Simulation summary

formula, symmetry, system, method, remark, result, experiment
cesium sodium iron fluoride (Cs2NaFeF6), Fm-3m, (001)-plane biaxial strain: -1.5%, DFT (PBEsol), -, "maximum local spin moment 4.114 Bohr magnetons; strain energy per atom 1.952 meV/atom; average in-plane normal stress (+ tensile, − compressive) -1.064 GPa", -
Si2GeO6, C2, (001)-plane biaxial strain: +1.5%, HSE06@PBE, -, calculated smallest valence-to-conduction band gap at the same k-point 6.614 eV, -
strontium titanium oxide (SrTiO3), P4mm, (001)-plane biaxial strain: +1.6%, DFT (PBE), doubtful: the cell's symmetry or starting geometry may have kept it from a lower structure, lowest zone-center optical phonon frequency (negative if imaginary) -202.2 cm⁻¹, -
titanium ruthenium phosphide (TiRuP), P-62m, under an applied pressure of 2 GPa, PW91, -, N(E) within ~0.2 eV of E_F 0.767 states/eV per atom, -
copper sulfide (CuS), Fm-3m, -, r²SCAN+D3(BJ), -, N(E) within ~0.2 eV of E_F 0.503 states/eV per atom; mean Fermi speed 7.847 10⁵ m/s; total-energy difference E − E_P63/mmc 88.11 meV/atom, -
cubic perovskite BaTiO3, -, -3.6% [111] uniaxial strain, HSE03, -, calculated smallest valence-to-conduction band gap at the same k-point 2.743 eV, "unstrained BaTiO3 (Pm-3m): band gap 3.41 eV (thermal gap from high-temperature equilibrium conductivity (above 600 C), conductivity minimum vs PO2)"
ZrTaCu2 intermetallic, P4mm, (001)-plane biaxial strain: +2%, DFT (PBEsol), -, "N(E) within ~0.4 eV of E_F 0.928 states/eV per atom; strain energy per atom 2.842 meV/atom; average in-plane normal stress (+ tensile, − compressive) 1.240 GPa", -
cubic perovskite CsCaF3, -, -, DFT (PBEsol), -, lowest zone-center optical phonon frequency (negative if imaginary) 85.86 cm⁻¹, -
CsCl-type MgPd, Pm-3m, -, DFT (PBEsol), -, atomic volume 15.5 Å3/atom, volume 15.78 Å³/atom (diffraction)
HfNb2V3N6, P3m1, +1% uniaxial strain along [11-20], DFT (PBE), -, N(E) within ~0.4 eV of E_F 0.401 states/eV per atom; strain energy per atom 1.324 meV/atom; longitudinal stress in uniaxial tension (+) or compression (−) 4.535 GPa, -
LaCuSn, P63/mmc, -, PBE+D3(BJ), doubtful, N(E) within ~0.2 eV of E_F 0.269 states/eV per atom, -
GeTeO4, Cmmm, at 5 GPa, MS2, -, calculated electronic band gap 0.38 eV, -
ordered Cd0.25Zn0.75Se0.25S0.25Te0.5, Cm, -, PBE0, -, calculated electronic band gap 2.20 eV, -
SrCu2As2, I4/mmm, -, revPBE, -, N(E) within ~0.2 eV of E_F 0.363 states/eV per atom, -
rubidium sulfide (Rb2S), P6_3/mmc, using the K2S cell parameters, DFT (PBEsol), -, mean nearest-neighbour (NN) spacing 3.162 Å; mean distance between the Rb site and its first-shell neighbors 3.397 Å, -
zinc-blende ZnSe, -, -, PBE+D3(BJ), -, formation energy -0.66 eV atom⁻¹, "formation enthalpy -160 kJ/mol (298 K, thermochemical tables)"
Heusler TiFe2Sn, -, "+2.25% shear, axes [001] and [110]", DFT (PBE), -, mean nearest-neighbour (NN) spacing 2.582 Å; minimum first-shell distance around Fe 2.579 Å; distance from iron to the furthest atom in its first coordination sphere 2.648 Å, -
ordered NaReAs0.5P0.5, P4mm, (001)-plane biaxial strain: +3%, PET-OMat-S (machine-learned potential), -, atomic volume 19.6 Å3/atom, -
gray selenium (Se), -, -, DFT-LDA, -, calculated smallest valence-to-conduction band gap at the same k-point 0.235 eV, smallest direct gap 1.95 eV (at an unstated temperature)
HfTi3Si8, C222, -1.2% biaxial strain in the (001) plane, DFT (PBE), -, distance from silicon to the furthest atom in its first coordination sphere 3.304 Å; ε_⊥ (normal to the (001) plane) 0.277 %, -
tantalum tungsten niobium phosphide (TaWNb2P4), Amm2, -, AM05, -, formation energy -0.92 eV atom⁻¹, -
NiCuAl2 intermetallic, P4/mmm, "(001) in-plane biaxial strain of +2%, no out-of-plane cell relaxation", DFT (PBE), -, mean nearest-neighbour (NN) spacing 2.559 Å; minimum first-shell distance around Ni 2.539 Å; distance from nickel to the furthest atom in its first coordination sphere 2.539 Å, -
TaSbO5, P2/m, (001)-plane biaxial strain: +1.6%, DFT (PBE), -, calculated smallest valence-to-conduction band gap at the same k-point 0.917 eV, -
LiAu2P2, I4/mmm, -, DFT (r2SCAN), -, N(E) within ~0.2 eV of E_F 0.214 states/eV per atom, -